compound, system, method, "lattice thermal conductivity along the c axis at room temperature (BTE, HSE06) [W/mK]", measured
zinc-blende boron monophosphide, temperature: 300, HSE06, 554.73, thermal conductivity = 350 W/(m K) (300 K)